DFT results

Task: estimate the HSEsol result for wurtzite AlN in P63mc (-0.8% biaxial strain in the (10-10) plane).
Answer: computed smallest direct gap 5.386 eV
As measured, unstrained AlN (wurtzite, P63mc) has a band gap of 6.0 eV (300 K).

Task: estimate the MACE-MPA-0 (machine-learned potential) result for hexagonal CaSi in No. 194.
Answer: volume 24.9 Å³/atom
Measurements on CaSi (Cmcm) find a volume of 24.22 Å³/atom (diffraction).

Task: estimate the GGA-PBE result for monoclinic HfSi2Ti in No. 11 (biaxial ε_∥ = +2%, (100) plane).
Answer: volume 16.7 Å³/atom

Task: estimate the GGA-PBE result for MgNb2 in P63/mmc (remark: doubtful: it includes the strain energy of another functional's geometry).
Answer: formation energy 0.34 eV/atom

Task: estimate the r²SCAN result for rhombohedral LiNaNb2O6 in No. 146 (biaxial ε_∥ = -1%, (0001) plane).
Answer: mean electron effective mass 1.23 m_e

Q: What does GGA-PBEsol give for orthorhombic F2Pb?
A: The volume is 15.7 Å³/atom.
Experiment gives F2Pb (Pnma) a volume of 16.01 Å³/atom (diffraction).

Q: What does r²SCAN give for hcp Os (remark: without LO-TO splitting)?
A: The highest zone-center phonon frequency is 220 cm-1.

Q: What does DFT-LDA give for Ga4O in P-43m (on the lattice of Ga4N)?
A: The density of states within about 0.2 eV of the Fermi level is 0.501 states/eV per atom.

Task: estimate the PBE+U result for CsGdMnSe3 in Cmcm.
Answer: lattice constant a 4.254 Å, lattice constant b 16.21 Å and lattice constant c 11.21 Å
In experiments on CsGdMnSe3 (Cmcm), a = 4.236, b = 15.761, c = 11.138 Å (153 K, diffraction, on the paper's own axes).

Task: estimate the optB86b-vdW result for LaYAl2O6 in I-42m (-3% biaxial strain in the (001) plane).
Answer: mean electron effective mass 0.65 m_e

Task: estimate the HSE result for trigonal Cl6Cs2CuSc in No. 164.
Answer: computed band gap 3.58 eV

Q: What does GLLB-SC give for wurtzite GaAs in P63mc?
A: The hole mass (harmonic mean over directions) is 0.126 m_e.
Measurements on GaAs (F-43m) find a hole mass of 0.45 m_e (valence band mass).

Q: What does GGA-PBEsol give for Pb2SiSe4 in P21/c (remark: doubtful)?
A: The hole mass (harmonic mean over directions) is 0.510 m_e.

Q: What does GGA-PBEsol give for cubic H3KMn in No. 221 (antiferromagnetic order between adjacent (111) planes)?
A: The volume is 11.6 Å³/atom.

Task: estimate the r²SCAN result for BaSrSnTiO6 in Pmmm.
Answer: volume 13.1 Å³/atom

Task: estimate the GGA-PBE result for In6SbBi in P-6m2 (remark: doubtful).
Answer: density of states within about 0.2 eV of the Fermi level 0.558 states/eV per atom

Q: What does r²SCAN+D3(BJ)-ATM give for monoclinic Mo3S8W in No. 8 (+1.5% [001] uniaxial strain) (remark: without LO-TO splitting)?
A: The highest zone-center phonon frequency is 470 cm-1.

Task: estimate the GGA-PBEsol result for HfZr in R-3m.
Answer: lattice constant a 3.140 Å, lattice constant c 15.37 Å, density 10.24 g/cm³, mean distance to the nearest neighbour 3.138 Å and shortest distance from Zr to another atom 3.138 Å

Q: What does GGA-PBEsol give for rhombohedral AlIn4P5 in No. 160 (biaxial ε_∥ = +2.4%, (10-10) plane)?
A: The hole mass (harmonic mean over directions) is 0.123 m_e.

Task: estimate the MACE-MPA-0 (machine-learned potential) result for monoclinic CrFeGeSi in No. 4 (remark: without LO-TO splitting).
Answer: highest zone-center phonon frequency 357 cm-1

Q: What does r²SCAN give for GaAl5Sb6 in Cm?
A: The volume is 29.4 Å³/atom.

Q: What does PET-OMat-S (machine-learned potential) give for tetragonal Ni2SiTa in No. 99 (remark: without LO-TO splitting)?
A: The highest zone-center phonon frequency is 322 cm-1.

Q: What does GGA-PBEsol give for trigonal S2Se2VW in No. 156 (remark: doubtful: it includes the strain energy of another functional's geometry)?
A: The formation energy is -0.79 eV/atom.

Task: estimate the r²SCAN result for trigonal ReTe2 in No. 164.
Answer: net magnetic moment 0.50 μB/atom